Crystal, Space group, Case, expt., Functional, Volume per atom [Å³ per atom]
LiNbO3-type MnTiO3, -, -3% biaxial strain in the (0001) plane, unstrained MnTiO3 (R-3): volume 10.89 Å³/atom (diffraction), DFT-r2SCAN, 10.3
tetragonal HgP4, P41212, -, -, PET-OMat-S (machine-learned potential), 21.6
Ag2Ni3Sn2, C2/m, -1.5% uniaxial strain along [010], -, PET-OMat-S (machine-learned potential), 17.4
Fe2O3, R-3c, -, volume 10.09 Å³/atom (diffraction), CHGNet 0.3.0 (machine-learned potential), 10.7
rhombohedral YAlO3, R-3c, +0.5% uniaxial strain along [0001], unstrained YAlO3 (P63/mmc): volume 12.34 Å³/atom (diffraction), DFT-PBE, 10.4
rhombohedral PbSc2NbO6, R32, -, -, MACE-MPA-0 (machine-learned potential), 13.4
trigonal GaAlN2, P3m1, -, -, DFT-PBEsol, 10.9
monoclinic GaAl3As4, P2/m, +1% biaxial strain in the (100) plane, -, DFT-PBE, 19.2
tetragonal SiS2, P42/mnm, -, SiS2 (I-42d): volume 21.34 Å³/atom (diffraction), WC, 17.3
Rb2PbCdBr6, P4/mmm, -, -, DFT-PBEsol, 36.6
tetragonal PbCaHf2O6, I-42m, -, -, MACE-MPA-0 (machine-learned potential), 13.7
tetragonal AgO4I, I-42m, -, AgO4I (I41/a): volume 14.51 Å³/atom (diffraction), PBE+D3(BJ), 16.1
orthorhombic Ag4Cu3Al3, Amm2, at 10 GPa, -, DFT-PBEsol, 13.6
hexagonal Nb5C6, P63/mcm, -, -, DFT-r2SCAN, 12.0
D022 TaAl3, -, -1% uniaxial strain along [001], "unstrained TaAl3 (I4/mmm): volume 15.75 Å³/atom (293 K, diffraction)", DFT (LDA), 15.2
rhombohedral HfNb2TiSi4, R3m, -, -, DFT-PBEsol, 16.9